crystal	space group	method	mean atomic volume [Å³ per atom]	lab value
orthorhombic CsRbO2	Imm2	DFT-PBE	25.3	-
cubic Ta3Pb	Pm-3n	DFT-PBEsol	18.7	-
trigonal Cu2InScO4	P-3m1	DFT-PBEsol	13.1	-
1T-niobium diselenide	-	PBE+D3(BJ)	20.7	NbSe2 (P-6m2): volume 22.24 Å³/atom (diffraction)
hexagonal Na3Ba3BiP2	P-6	DFT-PBEsol	30.3	-
monoclinic WMo2S3Se3	Cm	PBE+D3(BJ)	18.5	-
Mg2Cd6Se4Te3S	Cm	MACE-MPA-0+D3(BJ) (machine-learned potential)	30.1	-
cubic PtPdSi	F-43m	DFT-PBE	15.7	-
rhombohedral BAlSb2	R3m	DFT-PBE	24.1	-
monoclinic CoNiGeSi	P2_1/m	DFT-PBEsol	12.3	-
gallium arsenide	-	PET-OMat-S (machine-learned potential)	23.8	volume 22.59 Å³/atom (diffraction)
monoclinic Mg2SnSiN4	Pc	PET-OMAD-S (machine-learned potential)	12.2	-